Computed values

K6Hg3O in C2/m by MACE-MPA-0 (machine-learned potential) -> volume 40.4 Å³ per atom
Pd-Ni-In compound PdNiIn2 in P4/mmm by DFT-PBEsol -> elastic Debye temperature 262.4 K
MgZr3O (magnesium zirconium oxide) in Pm-3m by WC (remark: without LO-TO splitting) -> top optical phonon 482 cm⁻¹
Ca2STe in R3m by DFT (r2SCAN) -> energy of formation -1.84 eV per atom
Na-Au-Bi compound Na2AuBi in Cmcm by hybrid DFT (HSE06) -> energy of formation -0.42 eV per atom
KNa2P (potassium sodium phosphide) in Pmmn, +1.5% (001) biaxial strain, out-of-plane dimension fixed by hybrid DFT (HSE06) -> mean distance to the nearest neighbour 3.070 Å, shortest distance from P to its first shell of neighbours 2.928 Å, longest distance from P to its first shell of neighbours 2.983 Å
LuLaO2 in R-3m by r²SCAN+rVV10 -> computed band gap 0.00 eV
HgZnSe2 (mercury zinc selenide) in Pmc2_1 by B3PW91 -> computed band gap 1.21 eV
Mg-Sc-Pd compound Mg2Sc2Pd in I4/mmm by OFR2 -> density of states within about 0.2 eV of the Fermi level 0.614 states/eV per atom
ZnSe in Fm-3m, +1% biaxial strain in the (001) plane by DFT (LDA) -> volume 17.9 Å³ per atom [experiment: unstrained ZnSe (F-43m): volume = 22.55 Å³/atom (diffraction)]
Ta-Ru compound Ta4Ru3 in P6/mmm by PET-OMat-S (machine-learned potential) -> lowest optical phonon at the zone centre (negative if imaginary) 77.96 cm⁻¹
BeHgS2 (beryllium mercury sulfide) in I-42d by PET-MAD-S 1.6+D3(BJ) (machine-learned potential) -> shear modulus (Hill average) 35.27 GPa, Young's modulus (Hill average) 91.97 GPa, energy relative to the P-4m2 structure -62.43 meV/atom, Poisson's ratio (Hill average) 0.304, longitudinal speed of sound in a polycrystal 4.560 km/s, transverse speed of sound in a polycrystal 2.420 km/s
ZnCuO2 in P4/mmm by RPA@r²SCAN -> energy of mixing from ZnO and CuO in the Fm-3m structure 13.71 meV/atom
W2SiGe3 in C2, constrained to the Ti2SiGe3 lattice by DFT (r2SCAN) -> computed band gap 0.00 eV
Ca2ZrSnN4 in P2/m by hybrid DFT (HSE06) -> lowest optical phonon at the zone centre (negative if imaginary) 94.00 cm⁻¹
CdZn6Se7 (cadmium zinc selenide) in R3m by HISS+SOC -> computed smallest direct gap 2.285 eV
Ca2HgNSb in P4/mmm by hybrid DFT (HSE06) (remark: without LO-TO splitting) -> top optical phonon 447 cm⁻¹
silicon in P2_1/m by DFT-PBEsol -> computed smallest direct gap 0.153 eV [experiment: Si (phase not stated): smallest direct gap = 3.4 eV (4.2 K, at Γ point)]
Ir-Cu compound IrCu3 in Pmmm by DFT-PBEsol -> bulk modulus 209 GPa
Pd-Sn compound Pd5Sn in C2 by AM05 -> volume 15.3 Å³ per atom
MgZn3S4 (magnesium zinc sulfide) in P-4m2 by AM05 (remark: doubtful: it includes the strain energy of another functional's geometry) -> energy of formation -0.89 eV per atom
Ba-Lu-Pd-Ga compound BaLuPd2Ga2 in P-3m1 by DFT (r2SCAN) (remark: doubtful) -> Drude plasma energy (along c) 2.325 eV
CsRbNaAlH6 in F-43m, (001)-plane biaxial strain: +0.5% by DFT-PBEsol -> energy relative to the unstrained cell 0.112 meV/atom, mean in-plane stress, positive in tension 0.245 GPa
Ba-Ag-La compound BaAg4La in F-43m by DFT-PBEsol (remark: doubtful) -> electron-phonon coupling constant λ 2.829, electrons' mean free path at 300 K 1.045 nm
CuCdGaS3 in Cm by DFT-PBEsol -> elastic Debye temperature 298.8 K
ZrNi5 in Cmmm, -0.8% uniaxial strain along [010] by DFT-PBEsol -> density of states within about 0.2 eV of the Fermi level 0.991 states/eV per atom, energy relative to the unstrained cell 0.226 meV/atom, uniaxial stress, positive in tension -1.026 GPa
NaAcPH in P4/nmm by hybrid DFT (HSE06) -> energy of formation -0.90 eV per atom
tetragonal germania, (110)-plane biaxial strain: -0.75% by DFT-PBEsol -> static permittivity 13.8 [experiment: unstrained GeO2 (P42/mnm): static permittivity = 14.5 (single crystal, in the basal plane, infrared reflectance)]
calcium pyrotantalate in C2/m by DFT-PBEsol -> volume 15.9 Å³ per atom [experiment: Ca2Ta2O7 (Fd-3m): volume = 12.67 Å³/atom (diffraction)]
Ti4C3 (titanium carbide) in Cmmm by r²SCAN+SOC -> density of states within about 0.2 eV of the Fermi level 0.444 states/eV per atom
BiSbSTe2 in Cm, +2% uniaxial deformation along [010] by PET-OMAD-S+D3(BJ) (machine-learned potential) -> lowest optical phonon at the zone centre (negative if imaginary) 32.75 cm⁻¹
epsilon-cobalt monosilicide, +1.5% uniaxial deformation along [111] by GFN1-xTB (tight binding) (remark: without LO-TO splitting) -> top optical phonon 410 cm⁻¹ [experiment: unstrained CoSi (B20 cubic, P213): highest zone-centre phonon = 423.4 cm⁻¹ (single crystal, 40 K, inelastic neutron scattering)]